First-principles data

Compound & Symmetry & System & experiment & Theory & Average volume per atom [Å^3/atom] \\
\hline
BaSr3O3 & R3m & - & - & LAK & 28.4 \\
rhombohedral Cd$_4$S$_2$SeTe & #160 & ε_[1$\bar{1}$00] = +1.5%, uniaxial & - & BEEF-vdW & 30.2 \\
orthorhombic Sc$_3$Sb$_2$S & #71 & - & - & PET-OMAD-S (machine-learned potential) & 21.9 \\
trigonal HfSSe & #156 & biaxially strained by -4.5% in the (0001) plane & - & PET-MAD-S 1.6+D3(BJ) (machine-learned potential) & 22.2 \\
trigonal Al$_2$InN$_3$ & #164 & ε_[1$\bar{1}$00] = +2%, uniaxial & - & PBEsol & 9.8 \\
CuHg2TlTe4 & Cm & - & - & MACE-MPA-0 (machine-learned potential) & 34.6 \\
orthorhombic Al$_3$NPAs & #44 & pressurized to 7.5 GPa & - & BLYP & 17.1 \\
PtNiGeSi & Pmm2 & at 2.5 GPa & - & HSE06 & 13.5 \\
orthorhombic InCd$_3$Rh$_2$ & #69 & - & - & PBEsol & 20.4 \\
monoclinic ordered AlP$_{0.5}$Sb$_{0.5}$ & #8 & - & - & PBEsol & 24.4 \\
tetragonal AgCuAl$_{2}$Te$_{4}$ & I$\bar{4}$ & +3% (100) biaxial strain & - & optB88-vdW & 30.9 \\
tetragonal Al$_2$CS & #122 & - & - & PBEsol & 15.2 \\
monoclinic PbRh$_5$ & #10 & - & - & PET-OMAD-S (machine-learned potential) & 14.9 \\
tetragonal CdAu$_2$SiTe$_4$ & #121 & - & - & PBEsol & 30.2 \\
Zr2TiNb6 & Fmmm & at 9 GPa & - & PBEsol & 17.3 \\
tetragonal AlCuAu$_2$ & #123 & - & - & LAK & 16.0 \\
WV2C3 & Cm & - & - & PET-MAD-S 1.6 (machine-learned potential) & 9.6 \\
hexagonal Zn$_2$Zr & #194 & - & Zn2Zr (Fd-3m): volume 16.86 Å³/atom (diffraction) & optB86b-vdW & 16.9 \\
rhombohedral Al$_3$WHf$_2$ & #166 & ε_[0001] = -1.5%, uniaxial & - & r2SCAN+SOC & 17.3 \\
tetragonal ordered Mg$_{0.4}$Zn$_{0.6}$Te & #139 & - & - & PBEsol & 24.0 \\
cubic LuBa$_2$PO$_6$ & #225 & biaxially strained by +1.6% in the (001) plane & - & optPBE-vdW & 13.2 \\
tetragonal ordered MgS$_{0.8}$Se$_{0.2}$ & #139 & - & - & PET-OMAD-S (machine-learned potential) & 18.0 \\
orthorhombic B$_4$P$_3$Sb & #38 & - & - & PET-OMat-S (machine-learned potential) & 13.3 \\
PtRh2Al4 & Cmmm & - & - & mBEEF & 14.6 \\
orthorhombic MgCd$_2$S$_2$Te & #44 & - & - & PET-OMAD-S (machine-learned potential) & 27.1 \\
tetragonal Nb$_2$W$_2$GeSi$_7$ & #99 & - & - & SOGGA11 & 14.7 \\
trigonal AlSiO$_3$ & #162 & - & - & PBEsol+D3(BJ) & 10.6 \\
rhombohedral TlSiP & #160 & - & - & PET-OMAD-S (machine-learned potential) & 24.4 \\
tetragonal GaInLi$_2$Se$_4$ & #82 & pressurized to 6 GPa & - & PBEsol & 21.5 \\
orthorhombic MoP & #63 & - & MoP (P-6m2): volume 14.35 Å³/atom (diffraction) & PET-MAD-S 1.6 (machine-learned potential) & 13.8 \\
Ca2HfZrAs4 & P2/m & - & - & vdW-DF2 & 24.5 \\
RbFeF6 & R-3m & - & - & vdW-DF2 & 15.8 \\